Within HSE06, ZnIn2GeN4 (I-42m) is found to have a computed lowest direct bandgap of 1.57 eV and a computed E_gap with SO coupling of 1.56 eV.
PbZrO3 (Pbam) was studied in HSE06, where its computed lowest direct bandgap equals 3.85 eV and its computed E_gap with SO coupling equals 3.56 eV.
CrOCl (Pmmn) was studied in r2SCAN, where its computed lowest direct bandgap equals 1.72 eV. Measurements on it find a band gap of 2.8 eV.
Within HSE06, Ca7In2O10 (P-1) is found to have a computed lowest direct bandgap of 4.70 eV.
Within HSE06, LiBiMg7Sn3O16 (P1) is found to have a computed lowest direct bandgap of 3.35 eV.
Li3Mg2Zn7In3Se2S13 (P1) was studied in r2SCAN, where its computed lowest direct bandgap equals 2.39 eV and its computed E_gap with SO coupling equals 2.35 eV.
MgBeAlSi2P5 (P1) was studied in HSE06, where its computed lowest direct bandgap equals 2.34 eV, its D_calc equals 2.36 g/cm^3 and its decomposition energy ΔEd (compound minus competing phases) equals 43 meV per atom.
Within HSE06, ordered In0.5Al0.5P (Pmc2_1) is found to have a computed lowest direct bandgap of 2.42 eV, a D_calc of 3.69 g/cm^3 and a decomposition energy ΔEd (compound minus competing phases) of 12 meV per atom. In the lab, In0.5Al0.5P (alloy, F-43m) shows a smallest direct gap of 2.69 eV (film, 5 K).
Within HSE06, LiGdSiO4 (P4_122) is found to have a computed lowest direct bandgap of 5.03 eV.
Y3AgF10 (Fm-3m) was studied in HSE06, where its computed lowest direct bandgap equals 6.09 eV.
ordered Sr0.5Ca1.5Ge0.5Si0.5 (Pmn2_1) was studied in HSE06, where its computed lowest direct bandgap equals 0.82 eV, its computed E_gap with SO coupling equals 0.81 eV, its D_calc equals 2.91 g/cm^3 and its decomposition energy ΔEd (compound minus competing phases) equals 6 meV per atom.
Li3InSe2Cl2 (P-4m2) was studied in HSE06, where its computed lowest direct bandgap equals 3.13 eV and its computed E_gap with SO coupling equals 3.01 eV.
Ba2Mg2Zn2B3As4N3 (P-1) was studied in HSE06, where its computed lowest direct bandgap equals 0.97 eV and its computed E_gap with SO coupling equals 0.86 eV.
Mg2RuH6 (Fm-3m) was studied in HSE06, where its computed lowest direct bandgap equals 4.54 eV.
Be2GaGeSiN5 (Cmc2_1) was studied in HSE06, where its computed lowest direct bandgap equals 4.29 eV and its computed E_gap with SO coupling equals 4.29 eV.
β-SnB4O7 was studied in HSE06, where its computed lowest direct bandgap equals 5.42 eV, its computed E_gap with SO coupling equals 4.73 eV, its D_calc equals 4.45 g/cm^3 and its decomposition energy ΔEd (compound minus competing phases) equals 10 meV per atom. In experiments on it, the density is 4.44 g/cm³ (β, calculated from X-ray cell).